Simulation summary

trigonal ordered MoS0.25Se0.25Te1.5 (#156)
functional: rev-vdW-DF2
lattice constant a: 3.457 Å
lattice constant c: 27.44 Å
density: 7.369 g/cm³
mean distance to the nearest neighbour: 2.652 Å

orthorhombic SrPbHfTiO6 (#47), -1.5% (001) biaxial strain
functional: GGA-PBEsol
lattice constant a: 3.970 Å
lattice constant b: 5.551 Å
lattice constant c: 5.728 Å
density: 8.119 g/cm³
mean distance to the nearest neighbour: 2.120 Å
shortest distance from Ti to its first shell of neighbours: 1.939 Å

Ce2RuAlO6 (P4/mmm), at 10 GPa
functional: GGA-PBEsol
lattice constant a: 5.317 Å
lattice constant c: 3.769 Å
density: 7.858 g/cm³
mean distance to the nearest neighbour: 2.000 Å
shortest distance from Ru to its first shell of neighbours: 1.885 Å
longest distance from Ru to its first shell of neighbours: 1.954 Å

Li8GeO6 (P63cm), -0.5% uniaxial strain along [1-100]
functional: GGA-PBEsol
lattice constant a: 5.462 Å
lattice constant c: 10.72 Å
density: 2.680 g/cm³
mean distance to the nearest neighbour: 1.880 Å
shortest distance from Ge to its first shell of neighbours: 1.759 Å
longest distance from Ge to its first shell of neighbours: 1.804 Å
experimental value: unstrained Li8GeO6 (P63cm): a = 5.501, c = 10.722 Å (diffraction)